BaNi₂GeAs (C2/m), C2/m ordering, 56% unlike pairs
functional: DFT-PBEsol
E_form: -0.59 eV atom⁻¹

Sc₂InN₃ (P4/mmm), +4.5% [001] uniaxial strain
functional: HSEsol
remark: doubtful: the step to a band edge, which was taken from another method's bands, may not hold here
theoretical direct gap Eg,dir: 1.307 eV

TlLi₂CuS₂ (P-6m2)
functional: DFT-PBEsol
theoretical density: 5.348 g/cm^3
mean distance to the closest neighbouring atom: 2.700 Å
length of lattice vector a: 4.540 Å
c-axis lattice parameter: 6.017 Å
avg. NN distance at the Tl site (3 neighbors): 2.621 Å

NaAgPdH4 (P42/mmc)
functional: SevenNet-l3i5 (machine-learned potential)
remark: doubtful: it relaxed to a cell whose proportions differ from the given one's by over 8%
average volume per atom: 11.9 A^3/atom

CsTlGe₂Cl₆ (P4/mmm)
functional: PW91
remark: doubtful: the result may have an error that comes from the set-up or the analysis
effective mass of electrons: 0.14 mₑ

Ti₂TaVSi₄ (Pmmm), +0.75% [010] uniaxial strain
functional: DFT-PBEsol
average volume per atom: 14.2 A^3/atom

MnFe2CoNi8 (Pmm2)
functional: MEAM (force field)
average volume per atom: 11.3 A^3/atom

NiAs-type CrAs
functional: rSCAN
electronic density of states near the Fermi level (within about 0.2 eV): 0.495 states/eV per atom
average electron speed at the Fermi level: 4.879 10⁵ m/s
spin polarization P close to the Fermi level: 42.26 %
largest local magnetic moment (spin contribution): 2.927 Bohr magnetons
experiment: CrAs (MnP type, Pnma): ordered moment = 1.67 μB (for Cr, double helix)

CaGd₄Pd₂Zn (I4/mcm)
functional: PBE+U
length of lattice vector a: 7.803 Å
c-axis lattice parameter: 13.79 Å

GeSiCSn (Pmn2₁), +2% [001] uniaxial strain
functional: DFT (LDA)
ΔE vs. the undeformed cell: 3.055 meV/atom
uniaxial stress (tension positive): 2.821 GPa

B₅P₃As₂ (R3m)
functional: DFT-PBEsol
remark: without LO-TO splitting
top zone-centre optical mode: 793 1/cm

WS₂ (P6₃/mmc), +2% [11-20] uniaxial strain
functional: PBE+D3(BJ)
average volume per atom: 17.7 A^3/atom
experiment: unstrained WS2 (P63/mmc): volume = 17.68 Å³/atom (diffraction)

Sn₃ZrS₄Se₄ (P-3m1)
functional: r2SCAN+D3(BJ)
average volume per atom: 24.5 A^3/atom

WSe₃ (P6/mmm)
functional: DFT-PBE
electronic density of states near the Fermi level (within about 0.4 eV): 0.744 states/eV per atom
GH: 29.31 GPa
Young's modulus (Voigt–Reuss–Hill average): 75.07 GPa
elastic modulus C11: 116.9 GPa
elastic modulus C12: 30.25 GPa
elastic modulus C13: 17.94 GPa

c-Zr₃N₄
functional: HSE06@PBE
theoretical direct gap Eg,dir: 1.905 eV
experiment: band gap = 1.6 eV (cubic (c-Zr3N4))

ScInAlN₃ (Imm2), -1% [001] uniaxial strain
functional: SevenNet-l3i5 (machine-learned potential)
average volume per atom: 11.0 A^3/atom